DFT results

jeppeite (potassium hexatitanate) | optB86b-vdW | volume 12.7 A^3/atom; vs experiment: volume = 12.73 Å³/atom (diffraction)
zinc blende mercury telluride | BEEF-vdW | isotropic shear modulus 11.0 GPa | orientation-averaged Young's modulus 29.4 GPa | aggregate Poisson's ratio 0.333 | elastic stiffness coefficient c$_{11}$ 37.4 GPa | elastic stiffness coefficient c$_{12}$ 25.2 GPa | elastic stiffness coefficient c$_{13}$ 25.2 GPa; vs experiment: shear modulus = 14.7 GPa, Young's modulus = 39.4 GPa (290 K, Hill average from single-crystal stiffnesses), Poisson's ratio = 0.35 (290 K, Hill average from single-crystal stiffnesses), C11 = 54.1 GPa (300 K), C12 = 36.6 GPa (cubic)
molybdenum in Im$\bar{3}$m | OFR2 | P-wave velocity 6.57 km s⁻¹ | transverse sound speed c$_T$ 3.48 km s⁻¹ | Debye temp. 464 K; vs experiment: longitudinal speed of sound = 6.475 km/s (293 K), transverse speed of sound = 3347 m/s, or 3.347 km/s (direct shear wave propagation), Debye temperature = 460 K (calorimetric, low-temperature specific heat)
AlB2-type titanium diboride in P6/mmm | PBEsol | cell parameter a 3.017 Å | c-axis length 3.185 Å; vs experiment: a = 3.028, c = 3.228 Å
dicopper antimonide in P4/nmm | r2SCAN+rVV10 | energy required to separate the solid into free neutral atoms 3.66 eV per atom
orthorhombic lanthanum rhodate | r2SCAN | formation enthalpy -2.40 eV per atom
PbB4O7 in Pmn21 | r2SCAN+rVV10 | volume 8.5 A^3/atom; vs experiment: volume = 8.58 Å³/atom (293 K, diffraction)
zinc blende beryllium sulfide in F$\bar{4}$3m, at the r2SCAN geometry | DD-RSH-CAM | theoretical band gap E$_g$ 4.70 eV; vs experiment: band gap = 5.5 eV
cobalt monoboride in Pnma | BLYP | volume 8.1 A^3/atom; vs experiment: volume = 7.86 Å³/atom (diffraction)
CuCrO2 in R-3m | r2SCAN+rVV10 (remark: the highest of several in any direction; with HSE06's ε∞) | LO phonon frequency at Γ 778 cm-1
EuF3 in Pnma | PBE+D3 | net magnetization 1.50 μ_B/atom
Ca2CuO3 in Immm | HSE06+D3 | theoretical E$_g$^dir 3.72 eV
β-strontium cyanamide | r2SCAN+D4 | theoretical E$_g$^dir 4.53 eV
rock salt rubidium iodide | r2SCAN+rVV10 | elastic stiffness coefficient c$_{33}$ 33.2 GPa | elastic stiffness coefficient c$_{44}$ 2.7 GPa | elastic stiffness coefficient c$_{66}$ 2.7 GPa; vs experiment: C44 = 2.78 GPa (NaCl structure, single crystal, 298 K, adiabatic, ultrasonic)
AlTa$_4$C$_3$ MAX phase | r2SCAN0 | volume 12.5 A^3/atom; vs experiment: volume = 12.64 Å³/atom (293 K, diffraction)
CuLa$_3$GeSe$_7$ in P6$_3$ | vdW-DF-cx | cell parameter a 10.647 Å | c-axis length 6.103 Å; vs experiment: a = 10.62 Å (hexagonal)
tetragonal titanium beryllide | LDA | cell parameter a 7.206 Å | c-axis length 4.084 Å; vs experiment: a = 7.35, c = 4.19 Å (D2b, alternative cell to larger D2a cell)
L21 AlTaNi$_2$ | r2SCAN-L | cell parameter a 5.959 Å; vs experiment: a = 5.96 Å
kesterite copper zinc germanium selenide | vdW-DF2 | formation enthalpy -0.39 eV per atom
Fe2As in P4/nmm | r2SCAN+D4 | spin magnetic moment μ$_S$ on the iron atom 2.92 μB; vs experiment: ordered moment = 2.05 μB (Cu2Sb type, for Fe, M(II) site)
Sn$_3$CdCs$_2$Se$_8$ in P2$_1$2$_1$2$_1$ | PBE | formation enthalpy -0.68 eV per atom
rock salt cesium fluoride | revPBE+D3 | K$_0$ 19 GPa; vs experiment: bulk modulus = 23.5 GPa (NaCl structure, 298 K, adiabatic)
GaGd$_4$SbS$_9$ in Aea2 | vdW-DF3-opt2 | formation enthalpy -1.67 eV per atom
iron orthosilicate olivine | LDA (remark: in its own antiferromagnetic order) | net magnetization 0.00 μ_B/atom